First-principles data

compound  space group  system  theory  remark  result  experiment
BaBiCuTe3  Cmcm  -  HSE06 hybrid DFT  -  absorption edge at α = 10 μm⁻¹ 2.121 eV; R(589 nm) 39.63 %; refractive index at a wavelength of 589 nm 4.352; imaginary refractive index (589 nm) 0.437; refractive index at a wavelength of 193 nm 1.405; imaginary refractive index (193 nm) 2.095  -
CaTl2I4  C2/m  -  DFT (PBEsol)  -  length of lattice vector a 15.12 Å; unit-cell parameter b 4.479 Å; cell parameter along the c axis 9.675 Å; crystal density 5.699 g cm⁻³; average nearest-neighbor distance 3.184 Å; lattice angle β of the conventional cell 121.7 deg  -
RbAlSbH  P63mc  -  PET-OMAD-S (machine-learned potential)  -  ΔHf -0.34 eV per atom  -
CaLa2SiO6  R-3  -  HSE06+BSE  doubtful  Eb^exc of the direct-exciton ground state 0.682 eV; spectral position of the lowest-energy bright exciton 5.562 eV; n(589 nm) with excitonic effects 2.105  -
AuHgF5  C2/m  -  DFT (PBEsol)  -  electronic DOS in a window of about ±0.2 eV centered on the Fermi energy 0.453 states/eV per atom  -
Cr  Im-3m  +0.5% biaxial strain in the (001) plane  r2SCAN meta-GGA  -  R(589 nm) 62.37 %; refractive index at a wavelength of 589 nm 5.003; refractive index at a wavelength of 193 nm 0.521  unstrained Cr (Im-3m): refractive index = 3.19 (at 633 nm)
C4H9NS3  P212121  -  r²SCAN+D4  -  ΔHf -0.13 eV per atom  -
Mg2LuSbO6  R3  cell parameters taken from Mg2ScSbO6  r2SCAN meta-GGA  -  Debye temperature from elastic wave velocities 561.3 K  -
Ta5Bi  Cmmm  cell parameters taken from Zr5Bi  r2SCAN meta-GGA  -  calculated energy gap 0.00 eV  -
pyrite-type magnesium ditelluride  -  -  DFT-LDA  -  electron effective mass m* 0.39 m₀  -
lead metastannate  I4/mcm  under biaxial strain of -0.75% in the (001) plane  DFT (PBEsol)  -  V/N 13.4 Å³ per atom  unstrained PbSnO3 (Fd-3m): volume = 15.39 Å³/atom (diffraction)
TiMnTe8  P422  -  MACE-MPA-0 (machine-learned potential)  doubtful: it relaxed to a cell whose proportions differ from the given one's by over 8%  ΔHf -0.25 eV per atom  -